DFT results

strontium copper tellurate (I4/mmm, no. 139) by DFT-HSE06 -> calculated smallest valence-to-conduction band separation at the same k-point 3.55 eV, theoretical density 6.12 g/cc, energy relative to the most stable decomposition products 21 meV per atom
Sn3Se3S (P2_1/m, no. 11) by DFT-r2SCAN -> weight loss as selenium in the first decomposition step 6.3 %
Cs2Ca2TeO6 (C2/m, no. 12) by AFQMC on cohesion (with the RPA's size correction) -> cohesive energy from auxiliary-field quantum Monte Carlo 4.35 eV per atom, correlation fraction of the cohesive energy (E_coh^corr/E_coh) 46 %
Zn2Sn2Sb3N (C2), (100) surface by DFT-r2SCAN -> surface energy 0.42 J m-2
Mg3Cu3Ga8 (Immm) by DFT-r2SCAN -> theoretical density 5.98 g/cc, energy relative to the most stable decomposition products 31 meV per atom, cohesive energy per atom 2.95 eV per atom, total DOS at the Fermi energy 0.20 per eV per atom
chalcopyrite magnesium silicon arsenide (I-42d, no. 122) by evGW0 -> calculated electronic band gap 2.18 eV; vs measured: band gap = 1.83 eV
Co-Al compound Co2Al5 (P6_3/mmc, no. 194) by DFT-r2SCAN -> shear modulus 96 GPa, modulus of elasticity 236 GPa
Ti-Sn compound Ti5Sn (Cmmm, no. 65) by DFT-r2SCAN -> theoretical density 5.52 g/cc, energy relative to the most stable decomposition products 19 meV per atom, cohesive energy per atom 4.66 eV per atom, total DOS at the Fermi energy 0.60 per eV per atom
BGGS (P1, no. 1) by DFT-HSE06 -> volume 23.9 Å³ per atom
Ti2AsH (Cmcm, no. 63) by DFT-r2SCAN -> formation enthalpy -0.84 eV per atom
α-ZrSi (Pnma) by DFT-r2SCAN -> shear modulus 99 GPa, modulus of elasticity 243 GPa
CaGe(BO3)2 (R-3, no. 148) by DFT-r2SCAN -> theoretical density 3.82 g/cc, energy relative to the most stable decomposition products -1 meV per atom, cohesive energy per atom 6.11 eV per atom
shandite-type Ni3In2Se2, compare: mixture by RPBE -> V_RPBE 18.38 Å³ per atom, RPBE formation energy -0.266 eV per atom, maximum atomic moment m_max at the RPBE level 0.00 μ_B
barium metasilicate (P2_12_12_1, no. 19) by diffusion Monte Carlo on cohesion (with LDA's fixed nodes) -> DMC cohesive energy 6.23 eV per atom
Hf2TiN3 (P63mc) by DFT-r2SCAN -> shear modulus 172.4 GPa, modulus of elasticity 428 GPa
Ca3Ni7B2 (R-3m) by DFT-r2SCAN -> K_0 114 GPa
magnesium chromium vanadium sulfide (MgCr3VS8) (R3m, no. 160) by DFT-HSE06 -> volume 18.8 Å³ per atom
barium ruthenium oxide (Ba2Ru2O7) (Ima2, no. 46), (001) surface plane by DFT-r2SCAN (remark: may be polar) -> surface energy 0.64 J m-2
KMgBi (P4/nmm) by DFT-r2SCAN -> formation enthalpy -0.63 eV per atom
MgCoNi (Amm2) by PBEsol+DMFT at 600 K with a fixed double counting -> DMFT magnetic-ion character of the band-edge states (lesser of the two edge values, 0 if there is no gap or a broad band defines it) 0.00 %, DMFT average long-lived local moment per Co atom 0.58 μ_B
cobalt trifluoride (R-3c, no. 167), (10-10) surface plane by DFT-r2SCAN -> surface energy 0.52 J m-2
triclinic copper tungstate, double counting: following, bands: pbesol, kelvin: 600 by PBEsol+DMFT at 600 K with no U on the anions -> DMFT magnetic-ion character of the band-edge states (lesser of the two edge values, 0 if there is no gap or a broad band defines it) 36 %
phosphoryl dibromide fluoride (P2_1/c, no. 14), (100) surface plane by r2SCAN+rVV10 -> surface energy 0.08 J m-2
nickel iron sulfide (NiFeS4) (P2_1/c, no. 14) by DFT-r2SCAN -> K_0 116 GPa